- HfPtTeSe6 (space group P21/m): r²SCAN+rVV10 density 7.22 g/cm³, energy above competing phases 58 meV/atom, cohesive energy 4.12 eV/atom
- PbFe5Y12 (space group Immm): LDA volume 22.7 Å³ per atom
- Pd3Dy2Sb4 (space group P4mm), no spin: r²SCAN+rVV10 density 9.38 g/cm³, states at Fermi level 0.471 per eV per atom
- WC-type vanadium mononitride: r²SCAN volume 8.5 Å³ per atom [measured: VN (Fm-3m): volume 8.82 Å³/atom (293 K, diffraction)]
- GeReS3 (space group P21/c): r²SCAN energy of formation -0.44 eV per atom
- MoTa2N5 (space group P21/c): r²SCAN volume 12.6 Å³ per atom
- L10 RhV: r²SCAN net moment 0.00 μB per atom
- Pd3Cu2Te4 (space group P-3m1): r²SCAN+rVV10 energy of formation -0.22 eV per atom